r2SCAN run on Ti2ZrSe4Te2 [C2/m, #12] finished: electronic density of states near the Fermi level (within about 0.4 eV) = 0.278 states/eV per atom
RPBE run on rhodium iridium oxide (RhIrO4) [Cmmm, #65], neutral O monovacancy (next to 2 Ir and 1 Rh), 24-atom simulation cell finished: electronic density of states near the Fermi level (within about 0.4 eV) = 0.512 states/eV per atom
vdW-DF2 run on Ta4ZnSiC2 [P-6m2, #187], neutral interstitial N, 32-atom simulation cell finished: electronic density of states near the Fermi level (within about 0.4 eV) = 0.388 states/eV per atom
PBEsol run on LuGa3 [Pm-3m], neutral Ga-on-Lu antisite, 32-atom cell finished: electronic density of states near the Fermi level (within about 0.4 eV) = 0.345 states/eV per atom
revPBE run on MoWPt3Au3 intermetallic [I4mm, #107] finished: electronic density of states near the Fermi level (within about 0.4 eV) = 1.471 states/eV per atom
r2SCAN+SOC run on Ti2TaNbRu4 intermetallic [P4/mmm, #123] (remark: doubtful) finished: electronic density of states near the Fermi level (within about 0.4 eV) = 0.714 states/eV per atom
PBEsol run on niobium bismuth antimonide (Nb6BiSb) [Pm-3, #200], neutral Nb on the Bi site, 32-atom simulation cell finished: electronic density of states near the Fermi level (within about 0.4 eV) = 0.773 states/eV per atom
optB88-vdW run on Ta3CN2 [R32, #155], O-on-N substitution, 1 of 8 replaced (remark: doubtful) finished: electronic density of states near the Fermi level (within about 0.4 eV) = 0.360 states/eV per atom
RPBE run on niobium manganese phosphide (NbMnP) [Pnma, #62] finished: electronic density of states near the Fermi level (within about 0.4 eV) = 0.781 states/eV per atom, spin polarization near the Fermi level = -40.26 %, highest spin magnetic moment among all atomic sites = 1.289 μB [measured: ordered moment = 1.2 μB (for Mn)]
PW91 run on cobalt arsenide (CoAs) [Pnma, #62], (010) facet, 3.4 Å thick layer finished: electronic density of states near the Fermi level (within about 0.4 eV) = 0.730 states/eV per atom
rSCAN run on zirconium oxide (Zr3O) [P6_322, #182] finished: electronic density of states near the Fermi level (within about 0.4 eV) = 0.632 states/eV per atom
LDA run on A15 Nb3Ge [Pm-3n, #223], neutral Nb monovacancy, 32-atom simulation cell (remark: doubtful: the average over energy may be far from the value at the Fermi level itself, and can even change the other way) finished: electronic density of states near the Fermi level (within about 0.4 eV) = 0.918 states/eV per atom
PBEsol run on PdPtGeSi [Pmn2_1, #31] finished: electronic density of states near the Fermi level (within about 0.4 eV) = 0.270 states/eV per atom, enthalpy of mixing ΔH_mix from the Pmn21 end members Pd2GeSi and Pt2GeSi = -17.15 meV atom⁻¹
vdW-DF-cx run on Ge2SbGaTe5 [P3m1, #156] finished: electronic density of states near the Fermi level (within about 0.4 eV) = 0.322 states/eV per atom
PBE run on titanium tantalum vanadium oxide (TiTaV2O8) [P2/m, #10] finished: electronic density of states near the Fermi level (within about 0.4 eV) = 0.475 states/eV per atom, spin polarization near the Fermi level = 93.46 %, highest spin magnetic moment among all atomic sites = 1.177 μB
r2SCAN run on TiWRh2 intermetallic [P4/mmm, #123], Mo-on-W substitution, dopant: Mo, 12.5% finished: electronic density of states near the Fermi level (within about 0.4 eV) = 0.812 states/eV per atom
PBE run on iron nickel boride (FeNiB2) [Pmn2_1, #31] finished: electronic density of states near the Fermi level (within about 0.4 eV) = 0.488 states/eV per atom
SCAN run on TaSiAs [P4/nmm, #129], with +1% equibiaxial strain applied parallel to (001) finished: electronic density of states near the Fermi level (within about 0.4 eV) = 0.227 states/eV per atom
rev-vdW-DF2 run on Bi3Sb3Se4S2 [P3m1, #156], neutral Sb on the Se site (site 2 of 4), 36-atom simulation cell finished: electronic density of states near the Fermi level (within about 0.4 eV) = 0.208 states/eV per atom
PBEsol run on Ca2SnPBr3 [P4/mmm, #123] finished: electronic density of states near the Fermi level (within about 0.4 eV) = 0.111 states/eV per atom, highest zone-center phonon frequency of the computed cell = 213.3 1/cm
PBEsol run on BaPd2P2 [Fmmm] finished: electronic density of states near the Fermi level (within about 0.4 eV) = 0.390 states/eV per atom
r2SCAN run on lead titanium ruthenium oxide (Pb2TiRuO6) [I4/m, #87] finished: electronic density of states near the Fermi level (within about 0.4 eV) = 0.227 states/eV per atom, spin polarization near the Fermi level = -96.92 %, highest spin magnetic moment among all atomic sites = 1.109 μB
rev-vdW-DF2 run on TaWSe4 [P-6m2], As substituting for Se (next to 3 W), under +0.5% of biaxial strain in the (0001) plane, 2.78% As (remark: doubtful: the cells may differ in a second way, such as a distortion that only some of them made, so their differences needn't come from the stated change) finished: electronic density of states near the Fermi level (within about 0.4 eV) = 0.401 states/eV per atom
optB88-vdW run on tungsten ruthenium iridium oxide (WRuIr2O8) [Cmmm, #65], neutral interstitial C, 24-atom simulation cell finished: electronic density of states near the Fermi level (within about 0.4 eV) = 0.308 states/eV per atom
r2SCAN run on CsCl-type LuIr, neutral Ir monovacancy, 32-atom simulation cell (remark: doubtful: the average over energy may be far from the value at the Fermi level itself, and can even change the other way) finished: electronic density of states near the Fermi level (within about 0.4 eV) = 0.408 states/eV per atom
optB88-vdW run on SnGeSi [P3m1, #156], neutral interstitial O, 24-atom simulation cell (remark: doubtful) finished: electronic density of states near the Fermi level (within about 0.4 eV) = 0.063 states/eV per atom
WC run on Si7C6Ge [Cm, #8] finished: electronic density of states near the Fermi level (within about 0.4 eV) = 0.071 states/eV per atom
revPBE run on fcc Al finished: electronic density of states near the Fermi level (within about 0.4 eV) = 0.406 states/eV per atom, polarization-averaged intraband plasma energy = 12.37 eV, direction-averaged ρλ = 5.053 10⁻¹⁶ Ω m² [measured: plasma energy = 14.76 eV (Drude parameter), product of resistivity and mean free path = 7.6 10⁻¹⁶ Ω m² (single crystal, by Fuchs' model, residual resistivity against thickness)]
r2SCAN run on strontium silver nickel arsenide (SrAgNiAs2) [I-4m2, #119], P-on-As substitution, biaxial ε_∥ = +2% on (001), 25% P finished: electronic density of states near the Fermi level (within about 0.4 eV) = 0.354 states/eV per atom
PBE+D3(BJ) run on Pt4SSe6Te [P3m1, #156], Cl-on-Se substitution (site 3 of 6), 1 of 24 replaced finished: electronic density of states near the Fermi level (within about 0.4 eV) = 0.304 states/eV per atom
WC run on Pt2CuIn intermetallic [P4/mmm, #123] finished: electronic density of states near the Fermi level (within about 0.4 eV) = 0.282 states/eV per atom
PBEsol run on La2Ni3PdZn3Ge3 [P3m1, #156] finished: electronic density of states near the Fermi level (within about 0.4 eV) = 0.517 states/eV per atom, enthalpy of mixing ΔH_mix from the P6/mmm end members La2Pd4Zn3Ge3 and La2Ni4Zn3Ge3 = 9.013 meV atom⁻¹